First-principles data

We ran revPBE on a slab cut parallel to the (10-11) plane of Ni<sub>3</sub>S<sub>2</sub> (about 12 Å thick, with Ga for the outermost Ni) and found that its density of states N(E) averaged over approximately E<sub>F</sub> ± 0.2 eV is 0.461 states/eV per atom.
We ran r2SCAN on the (10-10) surface of Zr3Ru3VSi2 [P-62m] (5.7 Å film) (remark: doubtful: it includes the strain energy of another functional's geometry) and found that its surface energy is 2.7 J m⁻².
When a 2D slab of BN [P-6m2] (1 layer) is calculated with vdW-DF-cx, the m<sub>h</sub>* (harmonic average over directions) is 0.648 m_e.
We ran LDA on a slab cut parallel to the (11-20) plane of GaSb (about 8 Å thick, with P for the outermost Sb) and found that its average nearest-neighbour interatomic distance is 2.390 Å, its thickness t measured between outermost atomic centres is 5.981 Å and its substituent–host nearest-neighbor distance in the film is 2.302 Å.
We ran SCAN on a neutral vacancy on the Ta sublattice in TiTaAl<sub>4</sub> [Amm2] (36-atom cell, from the pure elements) (remark: doubtful: it includes the strain energy of another functional's geometry) and found that its defect formation energy is 1.1 eV.
When the (100) surface plane of Sc<sub>2</sub>Ni<sub>2</sub>In [P4/mbm] (7.1 Å film) is calculated with PBEsol, the average nearest-neighbour interatomic distance is 2.547 Å, the vertical distance between the film's topmost and bottommost nuclei is 5.634 Å and the closest atom–atom distance is 2.494 Å.
We ran LDA on Ir<sub>2</sub>SbAsS<sub>2</sub> [P2<sub>1</sub>] (remark: doubtful: it includes the strain energy of another functional's geometry) and found that its formation energy is -0.6 eV/atom.
When a 2D slab of SnGeS<sub>2</sub> [Pmc2<sub>1</sub>] (2 layers) is calculated with rev-vdW-DF2, the average nearest-neighbour interatomic distance is 2.500 Å, the thickness t measured between outermost atomic centres is 8.215 Å and the mean interlayer spacing ⟨d⟩ is 5.431 Å.
When Si<sub>3</sub>GeSn<sub>2</sub> [P3m1] is calculated with HSE06, the theoretical lowest direct band-gap energy E<sub>dir</sub> is 0.275 eV.
We ran r2SCAN on Ge substituting for Al (site 1 of 2) in Al4TaNb3O16 [Immm] (1 in 4) and found that its lattice constant a is 6.421 Å, its b is 6.541 Å, its c is 11.86 Å, its average nearest-neighbor distance at the 6-coordinate dopant site is 1.910 Å and its relative change in volume per atom is 0.601 %.
When a neutral vacancy on the N sublattice (next to 3 Si) in GeSi<sub>5</sub>N<sub>8</sub> [I-4] (28-atom cell) is calculated with PBEsol, the theoretical largest spacing between adjacent energy levels near the Fermi level is 1.298 eV and the theoretical gap between the highest occupied and lowest unoccupied levels is 0.000 eV.
We ran HSE06 on the (110) surface plane of zinc-blende ZnS (11.4 Å film) and found that its theoretical lowest direct band-gap energy E<sub>dir</sub> is 3.644 eV. As measured, bulk ZnS (zincblende, F-43m) has a band gap of 3.68 eV (300 K).
When the neutral Cu interstitial in SnSiO<sub>4</sub> [C222<sub>1</sub>] (24-atom cell, from the pure elements) is calculated with PBEsol, the defect formation energy is 1.8 eV.
We ran PBE+D3(BJ) on Te substituting for P in Al2B2N2AsP [P-6m2] (1 in 4) and found that its energy of substitution is 2.9 eV.
We ran PBEsol on InGaSb<sub>2</sub> [P3m1] and found that its mean atomic volume is 31 Å³ per atom.
When neutral antisite Pt on the Li sublattice in NaLiPt<sub>4</sub> [F-43m] (24-atom cell, from the pure elements) is calculated with MACE-MPA-0 (machine-learned potential), the defect formation energy is 2.4 eV.
We ran BLYP+D3(BJ) on the (11-20) surface of wurtzite CdSe [P63mc] (4.3 Å film) and found that its EA is 3.6 eV. Measurements on CdSe (wurtzite, P63mc) find an electron affinity of 4.95 eV (300 K).
We ran PET-MAD-S 1.6 (machine-learned potential) on β-NaS and found that its formation energy is -1.0 eV/atom. Experimentally, it has a formation enthalpy of -398 kJ/mol for Na2S2 (powder, 298.15 K, experimental value quoted from the National Bureau of Standards tables).
We ran PBE on N at the C position (next to 3 Si and 1 Sn) in SnSiC<sub>2</sub> [P6<sub>3</sub>mc] (1 in 16) and found that its lattice constant a is 3.343 Å, its c is 11.04 Å, its average nearest-neighbor distance at the 4-coordinate dopant site is 2.108 Å and its relative change in volume per atom is 0.028 %.
When Ga<sub>5</sub>AsSb<sub>4</sub> [Imm2] is calculated with PBE, the formation energy is -0.2 eV/atom.
We ran r2SCAN on TiTaO4 [I41md] and found that its density is 7.152 g/cm^3, its average nearest-neighbour interatomic distance is 1.970 Å, its lattice constant a is 6.664 Å, its c is 6.123 Å and its mean nearest-neighbour (NN) distance of titanium for a coordination number of 6 is 2.049 Å.
We ran revPBE on the (11-20) surface plane of CuGaOS [P3m1] (3.5 Å film) (remark: doubtful: it includes the strain energy of another functional's geometry) and found that its surface energy is -0.2 J m⁻².
We ran LDA on the (110) surface plane of Fe<sub>2</sub>CoPd [P4/mmm] (3.9 Å film) and found that its work function is 4.8 eV.
We ran r2SCAN on AlAg [P4/mmm] (remark: doubtful: it includes the strain energy of another functional's geometry) and found that its enthalpy of mixing ΔH<sub>mix</sub> with respect to pure Fm-3m aluminum and Fm-3m silver is 30.20 meV atom⁻¹.
When the (10-10) surface plane of CoAl [R-3m] (3.9 Å film) is calculated with PBEsol, the total magnetic moment per atom is 0.4 Bohr magnetons per atom.
When the (100) surface plane of LiSbTe<sub>2</sub> [P-42<sub>1</sub>m] (3.7 Å film) is calculated with HSE06, the theoretical energy gap is 0.0 eV.
When TaWSe<sub>4</sub> [C2/m] is calculated with optB88-vdW, the mean atomic volume is 22 Å³ per atom.
When CdCoTe<sub>2</sub> [R3m] is calculated with LDA (remark: not the ground state), the formation energy is 0.1 eV/atom.
When the (11-20) surface plane of Li<sub>4</sub>Mg<sub>2</sub>AuGa [R3m] (9.2 Å film) is calculated with RPBE+D3 (remark: doubtful: it includes the strain energy of another functional's geometry), the surface energy is 1.1 J m⁻².
We ran PBE on a neutral vacancy on the Cu sublattice (11-fold site) in LaPdCu<sub>4</sub> [R3m] (24-atom cell) and found that its density of states N(E) averaged over approximately E<sub>F</sub> ± 0.4 eV is 0.412 states/eV per atom.
We ran AM05 on the (100) surface plane of HfZrO<sub>4</sub> [Cmmm] (10.2 Å film) and found that its EA is 4.3 eV.
We ran PBEsol on the (001) surface plane of PdSi [P2<sub>1</sub>3] (7.2 Å film) and found that its density of states N(E) averaged over approximately E<sub>F</sub> ± 0.2 eV is 0.327 states/eV per atom.